First-principles data

## ordered AgAsS1.5Te1.5 in Cm, -0.5% biaxial strain in the (001) plane
PBE results
lattice parameter a: 10.87 Å
cell parameter along the b axis: 8.226 Å
cell parameter along the c axis: 8.489 Å
theoretical density: 4.598 g cm⁻³
mean nearest-neighbour distance: 2.478 Å
distance from silver to the closest atom in its first coordination shell: 2.576 Å

## Ag3 Cu1 I4 in P-43m, +0.8% biaxial strain in the (110) plane
PBE results
hole effective mass (harmonic mean over directions): 0.484 m0
strain energy per atom: 0.521 meV atom⁻¹
average in-plane stress (σxx + σyy)/2 (tensile > 0): 0.322 GPa

## As1 Cl1 Mg2 in P3m1, +2.4% biaxial strain in the (0001) plane
r2SCAN+D3(BJ) results
cell volume per atom: 23 Å3/atom

## ordered Cd0.5Zn0.5Se0.5Te0.5 in P3m1
LDA results
electron effective mass: 0.07 m0

## Fe3 Li3 Nb1 O8 in R-3m
r2SCAN results
average DOS within approximately ±0.4 eV of the Fermi level: 0.250 states/eV per atom
spin polarization near the Fermi level: -100 %
maximum atom-resolved spin moment: 3.972 μ_B

## Cd2 Te3 Zn1 in Imm2, -0.75% uniaxial strain along [001]
PBE0 results
computed direct band gap: 2.367 eV

## Mg1 O3 Sn1 in R3c
PBEsol results
theoretical density: 5.665 g cm⁻³
mean nearest-neighbour distance: 2.040 Å

## Cu2 Ir1 Ni2 in R-3m
r2SCAN results
remark: doubtful: it includes the strain energy of another functional's geometry
formation enthalpy: 0.1 eV/atom

## ordered InAs0.75P0.25 in P-43m
r2SCAN results
cell volume per atom: 28 Å3/atom

## high-temperature clinoenstatite (MgSiO3) in C2/c
r2SCAN results
cell volume per atom: 11 Å3/atom
observed: MgSiO3 (Pbca): volume = 10.39 Å³/atom (diffraction)

## cubic ZrO2 in Fm-3m, at 3 GPa
HSE06 results
computed bandgap energy: 5.0 eV
observed: ZrO2 (cubic fluorite, Fm-3m) at ambient pressure: band gap = 5.8 eV (indirect)

## hcp Ni in P63/mmc, -1.6% biaxial strain in the (11-20) plane
ADP (force field) results
minimum optical phonon frequency ω_min at the Γ point (imaginary modes negative): 139.5 1/cm

## Sb1 Se2 in C2/c
PBEsol results
cell volume per atom: 28 Å3/atom

## hexagonal CsCdBr3, +2% uniaxial strain along [11-20]
PBE+D3(BJ) results
cell volume per atom: 35 Å3/atom
observed: unstrained CsCdBr3 (P63mc): volume = 34.87 Å³/atom (293 K, diffraction)

## Ba1 Bi1 Cu1 in P6_3/mmc, at 1 GPa
WC results
average DOS within approximately ±0.2 eV of the Fermi level: 0.145 states/eV per atom

## L10 NiFe in P4/mmm
WC results
magnetic moment per atom: 1.6 μB per atom
observed: Fe0.5Ni0.5 (alloy, Fm-3m): saturation moment per atom = 1.69 μB (experimental value quoted from Swartzendruber et al.)

## Pt1 S2 Se2 Zr1, 2D form, +4.5% uniaxial strain along a shortest lattice vector, other dimensions held
MS2 results
hole effective mass (harmonic mean over directions): 0.572 m0
strain energy per atom: 17.92 meV atom⁻¹
uniaxial stress (tension positive): 3.522 N/m

## Br6 Cs2 Pb1 V1 in Fm-3m
HSE06 results
maximum atom-resolved spin moment: 2.655 μ_B

## Al1 La2 O6 Ru1 in P4/mmm
PBEsol results
average DOS within approximately ±0.2 eV of the Fermi level: 0.282 states/eV per atom
spin polarization near the Fermi level: 2.99 %
maximum atom-resolved spin moment: 0.361 μ_B

## inverse spinel MgGa2O4 in Imma, +2.25% uniaxial strain along [001]
GFN1-xTB (tight binding) results
cell volume per atom: 11 Å3/atom

## L12 Ni3Fe in Pm-3m
EAM (force field) results
cell volume per atom: 11 Å3/atom
observed: volume = 11.14 Å³/atom (diffraction)

## ordered Ge0.5Si0.5O2 in P6_3
PBEsol results
cell volume per atom: 17 Å3/atom

## Pb3ZrNb2O9 in Cmmm, +1.6% biaxial strain in the (001) plane
r2SCAN results
longest Zr bond length in the first coordination shell: 2.132 Å
lattice strain perpendicular to the (001) planes: -0.986 %

## In1 Pt2 Sb1 in P2_1/m
PET-OMat-S (machine-learned potential) results
cell volume per atom: 20 Å3/atom

## ordered Zr0.5Ti0.5O2 in C2/m, +2.4% uniaxial strain along [010]
PBEsol results
strain energy per atom: 4.699 meV atom⁻¹
uniaxial stress (tension positive): 4.989 GPa

## beta-GaN, +1.6% uniaxial strain along [001]
Tersoff (force field) results
cell volume per atom: 11 Å3/atom
observed: unstrained GaN (P63mc): volume = 11.52 Å³/atom (diffraction)

## Fe13Sn3 in Pm-3m, at 10 GPa
PBEsol results
magnetic moment per atom: 1.7 μB per atom

## Ag4Cu5Sn2Sb in Cm, -4.5% biaxial strain in the (001) plane
PBE+D3 results
average DOS within approximately ±0.4 eV of the Fermi level: 0.291 states/eV per atom

## Ge11Si in Cm
PET-OMAD-S (machine-learned potential) results
cell volume per atom: 23 Å3/atom

## Nb1 O4 Sb1 in P2_1/c
WC results
remark: doubtful: it includes the strain energy of another functional's geometry
ΔE relative to Cmmm: -166.1 meV atom⁻¹

## beta-Si3N4, started as P63/m
AM05 results
computed direct band gap: 4.415 eV
observed: Si3N4 (c (cubic), Fd-3m): band gap = 4.8 eV

## Mn1 Te2 in Pa-3, +3% biaxial strain in the (110) plane
LAK results
average DOS within approximately ±0.4 eV of the Fermi level: 0.549 states/eV per atom
spin polarization near the Fermi level: 5.65 %
maximum atom-resolved spin moment: 4.044 μ_B
observed: unstrained Mn1 Te2 (cubic, Pa-3): ordered moment = 5 μB (for Mn, 4.2 K)